Computed values

| compound | symmetry | case | theory | remark | workfunction [eV] | lab value |
|---|---|---|---|---|---|---|
| CsCuF3 | P4/mbm | (100) surface, 6.4 Å film | PBEsol+SOC | doubtful | 5.59 | - |
| Sn₂HgBi₂ (100) | P4/mbm, #127 | thickness t = 12.9 Å | MS0 | doubtful | 4.06 | - |
| Co₂PtNi₂Al₅ (110) | P4/mmm, #123 | thickness t = 8.0 Å | optB88-vdW | - | 4.80 | - |
| Ag₃CuIn₃ (101̄0) | P6₃/mmc, #194 | thickness t = 14.4 Å | r2SCAN+D3(BJ)-ATM | - | 4.11 | - |
| Sc2PtPd | Fm-3m | (110) surface, 9.2 Å film | PBEsol | - | 3.67 | - |
| Ag₂RhCl₆ | R3̄, #148 | nanosheet, thickness 1 layer | BEEF-vdW | - | 7.06 | - |
| Ca₆Pd₂Ge (101̄0) | P6̄2m, #189 | thickness t = 6.7 Å | r2SCAN+SOC | - | 2.55 | - |
| IrSi (100) | P2₁/c, #14 | thickness t = 16.8 Å | optPBE-vdW | - | 5.16 | IrSi (Pnma): work function 5.08 eV (photoemission in UHV) |
| BaSrPdAl | R3m | (11-20) surface, 4.4 Å film | r2SCAN+D3(BJ) | - | 2.46 | - |
| La₂RhPdGe₄ (110) | Amm2, #38 | thickness t = 7.7 Å | r2SCAN | - | 3.69 | - |
| MgSc₃Ir₂ | - | thin (110)-oriented layer, ~9 Å thick, indexed on the ordered crystal's axes, outermost Ir replaced by Pt | HISS | doubtful: this k-mesh is coarse for a metal | 3.84 | - |
| TiW₃ (010) | Immm, #71 | thickness t = 4.4 Å | r2SCAN | - | 4.63 | - |
| Sc₃NiCu₂ (010) | Cmmm, #65 | thickness t = 20.2 Å | mBEEF | - | 3.53 | - |
| TlNiO3 | Pnma | (100) surface, 10.6 Å film | r2SCAN | - | 6.14 | - |
| Sc6Sn2O | Fm-3m | (111) surface, 15.3 Å film | PBEsol | - | 3.86 | - |
| SrNi₂Ga₂ | - | thin (001)-oriented layer, ~9 Å thick, indexed on the ordered crystal's axes, outermost Ni replaced by Rh | SG4 | - | 3.45 | - |